* NiRu in P4/mmm, tetragonal, (201) surface plane, spin polarisation off: DFT (r2SCAN) specific surface energy 2.56 J/m2
* orthorhombic O3SnSr in Pnma, orthorhombic: the study of doping limits (r2SCAN, against HSE06's band edges) upper limit of the Fermi level under n-type doping, measured down from the CBM -0.93 eV, p-type doping limit above the VBM 0.93 eV
* SrPdIn in Pnma: DFT (PBEsol) compression modulus 61 GPa
* Ta3SnC in Cmcm, (010) surface: DFT (r2SCAN) specific surface energy 1.74 J/m2
* In9SnTe6 in I4/m, tetragonal: r2SCAN+rVV10 particle elongation (Gibbs–Wulff construction) 1, Wulff shape flatness 1.07, mean surface energy of the equilibrium morphology 0.355 J/m2, E_form (5 nm NP) -0.155 eV atom⁻¹, Wulff shape sphericity Ψ 0.95
* Rh3SrZn2 in P6/mmm, hexagonal: DFT (r2SCAN) density ρ 8.39 g/cm³, decomposition energy (negative if stable) 16 meV/atom, cohesive energy Ec 3.90 eV atom⁻¹, Fermi-level density of states 0.81 per eV per atom
* NiY2 in C2/m, monoclinic: DFT (r2SCAN) compression modulus 52 GPa
* CPbTi2 in P6_3/mmc, hexagonal: r2SCAN+rVV10 ΔEf -0.71 eV atom⁻¹
* CaCu2O4 in I4_1/a, tetragonal: r2SCAN+U ΔEf -1.48 eV atom⁻¹
* AgCu4Zr in F-43m, cubic: r2SCAN+rVV10 calculated band-gap energy 0.00 eV
* MgS4Zn3 in P-43m, cubic: r2SCAN+rVV10 calculated smallest direct gap 2.93 eV; vs measured: Zn0.75Mg0.25S (alloy, P63mc): band gap = 3.95 eV (film, 300 K, optical transmission)
* Nb2O3 in C2/c, monoclinic, B_i: DFT (r2SCAN) B–host binding energy for a single guest atom -2.97 eV, ΔV on adding one B atom 8.7 Å³, M_tot(host cell + one B atom) − M_tot(host cell) 0.00 μ_B